First-principles data

## HgCdSSe (Pmm2)
DFT-PBEsol results
calculated density: 6.591 g/cm3
mean nearest-neighbor separation: 2.563 Å
a-axis lattice constant: 4.228 Å
b: 4.233 Å
c: 5.969 Å
mean distance d_avg of the 4 nearest atoms from the Cd site: 2.579 Å

## ordered HgS0.5Se0.5 (R-3m)
DFT-PBE results
calculated density: 9.217 g/cm3
mean nearest-neighbor separation: 2.829 Å
a-axis lattice constant: 4.020 Å
c: 19.79 Å
mean distance d_avg of the 6 nearest atoms from the Hg site: 2.847 Å

## antiperovskite Ca3PbO, -1% uniaxial strain along [110]
DFT (r2SCAN) results
calculated density: 5.046 g/cm3
mean nearest-neighbor separation: 2.611 Å
minimum first-shell coordination distance d_min of O: 2.412 Å
maximum first-shell bond length around oxygen: 2.428 Å
avg. transverse strain ε_T: 0.160 %

## Pb2HfSnO6 (P4/mmm)
DFT-PBEsol results
calculated density: 9.754 g/cm3
mean nearest-neighbor separation: 2.205 Å
a-axis lattice constant: 4.110 Å
c: 8.141 Å
mean distance d_avg of the 12 nearest atoms from the Pb site: 2.897 Å

## MgPbZn4S6 (R3m)
DFT (LDA) results
calculated density: 4.513 g/cm3
mean nearest-neighbor separation: 2.351 Å
a-axis lattice constant: 3.820 Å
c: 59.87 Å
mean distance d_avg of the 4 nearest atoms from the Pb site: 2.775 Å

## orthorhombic ZnSiN2
DFT-PBEsol results
calculated density: 4.905 g/cm3
mean nearest-neighbor separation: 1.815 Å
a-axis lattice constant: 5.240 Å
b: 6.241 Å
c: 5.029 Å
mean distance d_avg of the 4 nearest atoms from the Zn site: 2.037 Å
experiment: a = 5.246, b = 6.28, c = 5.022 Å (powder XRD, on the paper's own axes)

## Cr3RuCN3 (P3m1)
DFT-PBEsol results
calculated density: 7.724 g/cm3
mean nearest-neighbor separation: 1.985 Å
a-axis lattice constant: 2.711 Å
c: 10.51 Å
mean distance d_avg of the 6 nearest atoms from the Cr site: 2.003 Å

## Pb3ZnS2Se2 (P3m1)
DFT-PBEsol results
calculated density: 6.198 g/cm3
mean nearest-neighbor separation: 2.640 Å
a-axis lattice constant: 3.970 Å
c: 17.84 Å
mean distance d_avg of the 4 nearest atoms from the Pb site: 2.917 Å